We ran MACE-MPA-0 (machine-learned potential) on PbO2 (Pnnm) (at 4.5 GPa) (remark: without LO-TO splitting) and found that its ω_max(Γ) is 622 cm-1. In the lab, PbO2 (P42/mnm) at ambient pressure shows a highest zone-centre phonon of 653 cm⁻¹ (Raman).
We ran r2SCAN meta-GGA on TaSi (Pnma) (+1% uniaxial strain along [001]) (remark: without LO-TO splitting) and found that its ω_max(Γ) is 450 cm-1.
When CsCl-type AlRu (-3% uniaxial strain along [111]) is calculated with HSE06 hybrid DFT (remark: without LO-TO splitting), the ω_max(Γ) is 365 cm-1.
We ran PET-OMAD-S (machine-learned potential) on Li2KSeCl (I4mm) (remark: without LO-TO splitting) and found that its ω_max(Γ) is 416 cm-1.
When PbSnSi (P3m1) is calculated with HSE06 hybrid DFT (remark: without LO-TO splitting), the ω_max(Γ) is 436 cm-1.
We ran SevenNet-l3i5 (machine-learned potential) on ZnPd2Ba (R-3m) (remark: without LO-TO splitting) and found that its ω_max(Γ) is 190 cm-1.
We ran DFT (PBEsol) on Mg2Te3O (P21) (remark: without LO-TO splitting) and found that its ω_max(Γ) is 632 cm-1.
When Li2HgPbO4 (I-42m) is calculated with DFT (PBEsol) (remark: without LO-TO splitting), the ω_max(Γ) is 531 cm-1.
When Ge2As2Te5 (P-3m1) is calculated with DFT-LDA (remark: without LO-TO splitting), the ω_max(Γ) is 195 cm-1.
We ran r2SCAN meta-GGA on Al2NP (P3m1) (at 2.5 GPa) (remark: without LO-TO splitting) and found that its ω_max(Γ) is 679 cm-1.
When ordered Ge0.25Si0.75 (P2/m) (-1.5% biaxial strain in the (010) plane) is calculated with GFN1-xTB (tight binding) (remark: without LO-TO splitting), the ω_max(Γ) is 459 cm-1. When Ge0.25Si0.75 (diamond-type random alloy, Fd-3m) is measured, the highest zone-centre phonon is 502 cm⁻¹ (film, 300 K, Raman scattering).
We ran r2SCAN meta-GGA on AlMo2C (P63/mmc) (on the lattice of Ta2AlC) (remark: without LO-TO splitting) and found that its ω_max(Γ) is 592 cm-1.
We ran DFT (PBEsol) on Zr2HfO (Cmmm) (remark: without LO-TO splitting) and found that its ω_max(Γ) is 534 cm-1.
We ran r2SCAN meta-GGA on Al2CaGe2 (P-3m1) (on the lattice of YAl2Ge2) (remark: without LO-TO splitting) and found that its ω_max(Γ) is 319 cm-1.
When AlS (Fmm2) is calculated with rVV10 (remark: without LO-TO splitting), the ω_max(Γ) is 481 cm-1.
We ran PET-OMat-S (machine-learned potential) on stannite-type ZnCu2SiTe4 (at 3 GPa) (remark: without LO-TO splitting) and found that its ω_max(Γ) is 361 cm-1.
We ran HSE06 hybrid DFT on AuNb (P4/mmm) (remark: without LO-TO splitting) and found that its ω_max(Γ) is 178 cm-1.
We ran r²SCAN+D4 on Ag2H6As2IBr (Pm) (remark: without LO-TO splitting) and found that its ω_max(Γ) is 2259 cm-1.
When Ga3Al3InP4Sb3 (Cm) (+1.5% biaxial strain in the (001) plane) is calculated with r2SCAN meta-GGA (remark: without LO-TO splitting), the ω_max(Γ) is 411 cm-1.
We ran DFT (PBEsol) on Mn2YbSb2 (P-3m1) (remark: not the ground state; without LO-TO splitting) and found that its ω_max(Γ) is 249 cm-1.
When ScZr3N (Pm-3m) is calculated with DFT (PBEsol) (remark: without LO-TO splitting), the ω_max(Γ) is 497 cm-1.
When VTaNb2C2 (Cm) is calculated with DFT (PBEsol) (remark: without LO-TO splitting), the ω_max(Γ) is 721 cm-1.
We ran r2SCAN meta-GGA on Rh2PtCuAl4 (R-3m) (remark: without LO-TO splitting) and found that its ω_max(Γ) is 328 cm-1.
When IrRuY (Imma) (+1.5% biaxial strain in the (001) plane) is calculated with r2SCAN meta-GGA (remark: without LO-TO splitting), the ω_max(Γ) is 228 cm-1.